{"compound": "hexagonal AgKSe", "space_group": "P63/mmc", "method": "DFT-HSE06", "computed E_gap [eV]": 1.06}
{"compound": "Cu16Zn8InSn7Te7Se24Cl", "space_group": "Cm", "method": "HSEsol", "computed E_gap [eV]": 0.65}
{"compound": "YAg3Te3", "space_group": "R-3", "method": "DD-r2SCANH with spin-orbit coupling", "computed E_gap [eV]": 1.64}
{"compound": "tetragonal ZnK2SiSe4", "space_group": "I-42m", "method": "DFT-HSE06", "computed E_gap [eV]": 3.38}
{"compound": "monoclinic ZnRu3", "space_group": "C2/m", "method": "DFT-r2SCAN", "computed E_gap [eV]": 0.00}
{"compound": "rhombohedral ScGe6Te2", "space_group": "R-3m", "method": "DFT-r2SCAN", "computed E_gap [eV]": 0.00}
{"compound": "monoclinic ZnP3Cl2", "space_group": "P2", "method": "DFT-HSE06", "computed E_gap [eV]": 2.62}
{"compound": "Pb5ThHf4O15", "space_group": "R3c", "method": "DFT-HSE06", "computed E_gap [eV]": 3.94}
{"compound": "tetragonal BeSiSb2", "space_group": "I-42d", "method": "DD-RSH-CAM with spin-orbit coupling", "computed E_gap [eV]": 0.67}
{"compound": "tetragonal BeZnTe2", "space_group": "I-42d", "method": "G0W0 with spin-orbit coupling", "computed E_gap [eV]": 2.88}
{"compound": "PbCe2ThGe4O16", "space_group": "P1", "method": "DFT-HSE06", "computed E_gap [eV]": 2.36}
{"compound": "cubic Mn3Zn2O8", "space_group": "P4332", "method": "DFT-HSE06", "computed E_gap [eV]": 3.61}
{"compound": "IrSbTe", "space_group": "P213", "method": "r2SCAN+rVV10", "computed E_gap [eV]": 0.87}
{"compound": "monoclinic MoHg9Tl3K7S20", "space_group": "C2", "method": "DFT-HSE06", "computed E_gap [eV]": 1.81}
{"compound": "triclinic PbBi3Ge5O18As", "space_group": "P1", "method": "r2SCANh", "computed E_gap [eV]": 3.75}
{"compound": "orthorhombic ordered InSb0.5As0.5", "space_group": "P212121", "method": "DFT-HSE06", "computed E_gap [eV]": 0.48, "observed": "InSb0.5As0.5 (alloy, zinc blende, F-43m): band gap 0.11 eV (film, 5 K, magneto-infrared transmission)"}
{"compound": "W3TeS5", "space_group": "Cmc21", "method": "DFT-HSE06", "computed E_gap [eV]": 1.55}
{"compound": "Ba2Nb2O7", "space_group": "Imma", "method": "DFT-HSE06", "computed E_gap [eV]": 3.79}
{"compound": "monoclinic PtRbCs5Te2", "space_group": "Pm", "method": "DD-r2SCANH with spin-orbit coupling", "computed E_gap [eV]": 3.26}
{"compound": "orthorhombic EuZn7Ni8C32N32", "space_group": "I222", "method": "DFT-HSE06", "computed E_gap [eV]": 1.75}
{"compound": "monoclinic TaInO4", "system": "start: r²SCAN", "method": "GW (G₀W₀@r2SCAN)", "computed E_gap [eV]": 5.74}
{"compound": "Cs6CaGe8", "space_group": "Pa-3", "method": "DFT-HSE06", "computed E_gap [eV]": 2.23}
{"compound": "tetragonal Sn7Ti8CuF48", "space_group": "P4/mmm", "method": "DFT-HSE06", "computed E_gap [eV]": 1.30}
{"compound": "rhombohedral InSe", "space_group": "R-3m", "method": "DFT-HSE06", "computed E_gap [eV]": 1.11, "observed": "InSe (rhombohedral, R3m): band gap 1.32 eV (indirect)"}
{"compound": "monoclinic Ir8Sc7K15O30", "space_group": "C2/m", "method": "DFT-HSE06", "computed E_gap [eV]": 3.46}
{"compound": "orthorhombic CsH3SSe", "space_group": "Pnma", "method": "DFT-HSE06", "computed E_gap [eV]": 4.06}
{"compound": "monoclinic Ga4Fe3", "space_group": "C2/m", "method": "DFT-r2SCAN", "computed E_gap [eV]": 0.00, "observed": "band gap 0 eV (a metal, no gap)"}
{"compound": "B6AsP5", "space_group": "P3m1", "method": "DFT-r2SCAN", "computed E_gap [eV]": 1.12}
{"compound": "tetragonal Bi4Mo14Cs", "space_group": "P4/mmm", "method": "DFT-r2SCAN", "computed E_gap [eV]": 0.00}
{"compound": "Mg2Zr5O12", "space_group": "P-1", "method": "DFT-r2SCAN", "computed E_gap [eV]": 4.26}
{"compound": "tetragonal DyNaO2", "space_group": "I41/amd", "method": "DFT-HSE06", "remark": "4f levels left out", "computed E_gap [eV]": 5.87}
{"compound": "Ca3Mg5F16", "space_group": "P2/c", "method": "r2SCAN+rVV10", "computed E_gap [eV]": 7.88}